Calculated properties

Q: What does PET-MAD-S 1.6 (machine-learned potential) give for Rb3Na2Br5 [I4/mmm] (on the lattice of K3Na2Br5) (remark: without LO-TO splitting)?
A: The highest zone-center phonon frequency is 176 cm⁻¹.

Task: estimate the GGA-PBEsol result for CoNi3Al4 [Im-3m] (-0.5% biaxial strain in the (001) plane).
Answer: density of states within about 0.2 eV of the Fermi level 0.563 states/eV per atom, spin polarisation near the Fermi level -18.21 %, largest spin moment on one atom 0.567 μB, energy relative to the unstrained cell 0.236 meV/atom and mean in-plane stress, positive in tension -0.680 GPa

Task: estimate the DFT-LDA result for a sheet of Sc2Se2Te.
Answer: computed smallest direct gap 0.869 eV

Task: estimate the GGA-PBE result for SnGeO2 [Cmc21].
Answer: mean electron effective mass 0.44 electron masses

Q: What does GGA-PBE give for cubic perovskite YAlO3?
A: The bulk modulus is 201 GPa.
In experiments on YAlO3 (Pnma), the bulk modulus is 192 GPa (isothermal equation of state from diffraction to 8.8 GPa).

Q: What does GW (G0W0 from PBE) give for ZrSnO4 [P-3m1, No. 164] (-0.75% (0001) biaxial strain)?
A: The computed band gap is 3.76 eV.

Task: estimate the PBE+D3(BJ) result for Zr2WMoS8 [Pm].
Answer: formation energy -1.12 eV per atom

Task: estimate the GGA-PBE result for MoFe2B4 [Immm, No. 71].
Answer: density of states within about 0.2 eV of the Fermi level 0.533 states/eV per atom, spin polarisation near the Fermi level -63.35 % and largest spin moment on one atom 0.767 μB

Q: What does GFN1-xTB (tight binding) give for Si3Ge5 [P-43m, No. 215]?
A: The volume is 23.4 Å³ per atom.

Q: What does GGA-PBEsol give for Al4PSbAs2 [I-4] (+2.4% biaxial strain in the (001) plane)?
A: The energy relative to the unstrained cell is 8.210 meV/atom and the mean in-plane stress, positive in tension is 2.279 GPa.

Task: estimate the r²SCAN result for Lu2Ge2O5 [P-3m1, No. 164] (under an applied pressure of 6 GPa).
Answer: mean electron effective mass 0.38 electron masses

Q: What does GW (G0W0 from PBE) give for GaP ((110) plane strained biaxially by +2%, remaining dimensions unchanged)?
A: The computed band gap is 1.98 eV.
Experiment gives GaP (F-43m) a band gap of 2.3 eV (p-type).

Task: estimate the r²SCAN result for CrMoO6 [P4mm, No. 99].
Answer: lowest optical phonon at the zone centre (negative if imaginary) -941.9 cm⁻¹

Q: What does r²SCAN+rVV10 give for Ga5InN6 [P3m1, No. 156] (-1% (0001) biaxial strain)?
A: The mean electron effective mass is 0.17 electron masses.

Task: estimate the GGA-PBEsol result for 2H-AgAlO2 ((0001) plane strained biaxially by +1.5%, remaining dimensions unchanged) (remark: without LO-TO splitting).
Answer: highest zone-center phonon frequency 759 cm⁻¹
In the lab, unstrained AgAlO2 (3-layer polytype, R-3m) shows a highest zone-centre phonon of 711 cm⁻¹ (powder, Raman).

Q: What does GGA-PBE give for cubic HfO2?
A: The volume is 10.8 Å³ per atom.
As measured, HfO2 (Fm-3m) has a volume of 11.15 Å³/atom (diffraction).

Q: What does PBE+D3(BJ) give for Ga8SeS7 [P3m1, No. 156] (under an applied pressure of 2 GPa)?
A: The computed band gap is 1.29 eV.

Q: What does GGA-PBEsol give for Ba2ZrPbO6 [P4/mmm, No. 123] (-1% uniaxial strain parallel to [110])?
A: The lattice constant a is 4.228 Å, the lattice constant c is 8.456 Å, the density is 7.351 g/cm³, the mean distance to the nearest neighbour is 2.270 Å, the shortest distance from O to its first shell of neighbours is 2.065 Å and the longest distance from O to its first shell of neighbours is 2.164 Å.

Q: What does PET-OMat-S (machine-learned potential) give for BaCr2Sb2S [P4/mmm, No. 123]?
A: The elastic constant C44 is 11.87 GPa.

Task: estimate the B3LYP result for Ge3Si [P3m1, No. 156].
Answer: computed band gap 1.25 eV

Task: estimate the GGA-PBE result for Er9Ho3Mn2Bi4 [Pm, No. 6].
Answer: volume 27.8 Å³ per atom

Q: What does DFT-LDA give for 2H-GaS (-0.75% (0001) biaxial strain)?
A: The energy relative to the unstrained cell is 1.134 meV/atom and the mean in-plane stress, positive in tension is -1.171 GPa.

Task: estimate the PBE+D4 result for zinc-blende CdSe [F-43m] (+0.75% biaxial strain in the (111) plane).
Answer: energy relative to the unstrained cell 0.811 meV/atom and mean in-plane stress, positive in tension 0.598 GPa

Q: What does GGA-PBEsol give for vacancy-ordered double perovskite Rb2SnBr6 (-2.25% (001) biaxial strain) (remark: doubtful)?
A: The hole mass (harmonic mean over directions) is 0.956 m_e.

Q: What does GGA-PBEsol give for Rh3Si2 [P-3m1, No. 164]?
A: The volume is 13.8 Å³ per atom.

Task: estimate the revPBE+D3(BJ) result for AlN (+3% uniaxial strain parallel to [11-20]).
Answer: mean electron effective mass 0.35 electron masses

Q: What does MACE-MPA-0 (machine-learned potential) give for PbZnSSe [Pmm2]?
A: The formation energy is -0.50 eV per atom.

Q: What does GGA-PBE give for AgInCr4Se8 [F-43m, No. 216]?
A: The net magnetic moment is 0.86 μB per atom.

Q: What does PET-OMat-S (machine-learned potential) give for LaMnCu2 [P4/mmm, No. 123] (remark: not the ground state)?
A: The formation energy is 0.08 eV per atom.

Task: estimate the r²SCAN result for BaFeO3 [Pm-3m, No. 221] (sheared by +2.25% between the [001] and [110] axes).
Answer: net magnetic moment 0.80 μB per atom
As measured, unstrained BaFeO3 (cubic perovskite, Pm-3m) has a saturation moment per atom of 0.7 μB (powder, in a saturating field, magnetisation).

Q: What does GGA-PBE give for BaTiGe [P4/nmm, No. 129] (-1.6% (001) biaxial strain)?
A: The volume is 31.7 Å³ per atom.

Task: estimate the GGA-PBE result for Zr3Ga2 [P4/mbm, No. 127].
Answer: volume 20.1 Å³ per atom
Measurements on it find a volume of 19.94 Å³/atom (diffraction).